Computed values

Crystal & Space group & Theory & Remark & Result & experimental value \\
\hline
NpAs & Fm-3m & r2SCAN+rVV10 & - & largest local moment 3.62 μ_B; Js 0.88 T; modulus of the electron spin polarization P(EF) 44 %; energy advantage of parallel spin alignment over the best alternative arrangement 40 meV per magnetic atom & ordered moment = 2.5 μB (for Np) \\
Cu2 Gd1 Lu1 Se4 & #7 & r2SCAN+rVV10 & - & largest local moment 6.99 μ_B; Js 0.00 T; energy advantage of parallel spin alignment over the best alternative arrangement -1 meV per magnetic atom & - \\
F6 Fe1 K2 & #12 & r2SCAN & - & largest local moment 3.11 μ_B; Js 0.00 T; energy advantage of parallel spin alignment over the best alternative arrangement -1 meV per magnetic atom & - \\
F6 Mn2 Na1 & #31 & r2SCAN & - & largest local moment 3.79 μ_B; Js 0.90 T; modulus of the electron spin polarization P(EF) 100 %; energy advantage of parallel spin alignment over the best alternative arrangement 32 meV per magnetic atom & - \\
TiAl2 & P4/mmm & r2SCAN & - & largest local moment 0.24 μ_B; Js 0.02 T; modulus of the electron spin polarization P(EF) 0.0 %; energy advantage of parallel spin alignment over the best alternative arrangement 3 meV per magnetic atom & - \\
Mn2 Ni3 O8 Te1 & #166 & r2SCAN+U & - & largest local moment 3.95 μ_B; Js 0.29 T; energy advantage of parallel spin alignment over the best alternative arrangement -39 meV per magnetic atom & - \\
Y2RhSi2 & C2/m & r2SCAN & - & largest local moment 0.17 μ_B; Js 0.07 T; modulus of the electron spin polarization P(EF) 29 %; energy advantage of parallel spin alignment over the best alternative arrangement 12 meV per magnetic atom & - \\
Cs1 Fe1 Mn1 Te3 & #25 & r2SCAN & - & largest local moment 4.23 μ_B; Js 0.00 T; modulus of the electron spin polarization P(EF) 0.0 %; energy advantage of parallel spin alignment over the best alternative arrangement -190 meV per magnetic atom & - \\
Be4 Fe1 Ni3 & #123 & r2SCAN & - & largest local moment 1.66 μ_B; Js 0.00 T; modulus of the electron spin polarization P(EF) 0.0 %; energy advantage of parallel spin alignment over the best alternative arrangement -25 meV per magnetic atom & - \\
Y3Ge & Cmcm & r2SCAN & - & largest local moment 0.25 μ_B; Js 0.00 T; modulus of the electron spin polarization P(EF) 0.0 %; energy advantage of parallel spin alignment over the best alternative arrangement -27 meV per magnetic atom & - \\
pyrite-type manganese diselenide & - & r2SCAN & - & largest local moment 4.35 μ_B; Js 0.00 T; energy advantage of parallel spin alignment over the best alternative arrangement -103 meV per magnetic atom & ordered moment = 5 μB (cubic, for Mn, 4.2 K); MnSe2 (P-3m1): saturation moment per atom = 1.3 μB (monolayer, film, approximate, MBE-grown on GaSe-seeded GaAs) \\
Rb4Cu4Br8Cl3 & P4/mmm & r2SCAN+rVV10 & - & largest local moment 0.28 μ_B; Js 0.01 T; modulus of the electron spin polarization P(EF) 20 %; energy advantage of parallel spin alignment over the best alternative arrangement 7 meV per magnetic atom & - \\
TiCu4Al & F-43m & r2SCAN & - & largest local moment 0.60 μ_B; Js 0.00 T; modulus of the electron spin polarization P(EF) 0.0 %; energy advantage of parallel spin alignment over the best alternative arrangement -5 meV per magnetic atom & - \\
Al1 Br1 Gd1 & #164 & r2SCAN+rVV10 & - & largest local moment 7.12 μ_B; Js 0.00 T; modulus of the electron spin polarization P(EF) 0.0 %; energy advantage of parallel spin alignment over the best alternative arrangement -4 meV per magnetic atom & - \\
Ca1 Fe2 O5 Sr1 & #9 & r2SCAN+U & - & largest local moment 3.87 μ_B; Js 0.00 T; energy advantage of parallel spin alignment over the best alternative arrangement -238.3 meV per magnetic atom & - \\
SrCm2O4 & #63 & r2SCAN & - & largest local moment 6.28 μ_B; Js 0.00 T; energy advantage of parallel spin alignment over the best alternative arrangement -21 meV per magnetic atom & - \\
Cr1 Mg3 S4 & #140 & r2SCANh & - & largest local moment 3.50 μ_B; Js 0.34 T; energy advantage of parallel spin alignment over the best alternative arrangement 1 meV per magnetic atom & - \\
Ba1 La1 O6 Ti2 & #123 & r2SCAN & the magnetic order is undecided & largest local moment 0.12 μ_B; Js 0.03 T; modulus of the electron spin polarization P(EF) 7 %; energy advantage of parallel spin alignment over the best alternative arrangement 1 meV per magnetic atom & - \\
F4 Fe1 Li1 & #148 & r2SCAN & - & largest local moment 3.99 μ_B; Js 0.00 T; energy advantage of parallel spin alignment over the best alternative arrangement -119 meV per magnetic atom & - \\
Cr1 F6 Nb1 & #2 & r2SCAN+U & the magnetic order is undecided & largest local moment 3.12 μ_B; Js 0.00 T; energy advantage of parallel spin alignment over the best alternative arrangement -0.9 meV per magnetic atom & - \\
Cu8(AsPO7)(P2O7)3 & P1 & r2SCAN & the magnetic order is undecided & largest local moment 0.72 μ_B; Js 0.00 T; energy advantage of parallel spin alignment over the best alternative arrangement -21 meV per magnetic atom & - \\
Br2 Cr1 F2 K1 & #189 & r2SCAN+U & - & largest local moment 2.44 μ_B; Js 0.00 T; energy advantage of parallel spin alignment over the best alternative arrangement -17 meV per magnetic atom & - \\
Mg3 Mn1 O4 & #59 & r2SCAN+rVV10 & - & largest local moment 4.03 μ_B; Js 0.00 T; energy advantage of parallel spin alignment over the best alternative arrangement -34.3 meV per magnetic atom & - \\
Ge1 Mn2 Ni3 & #166 & r2SCAN & - & largest local moment 4.02 μ_B; Js 0.00 T; modulus of the electron spin polarization P(EF) 0.0 %; energy advantage of parallel spin alignment over the best alternative arrangement -39 meV per magnetic atom & - \\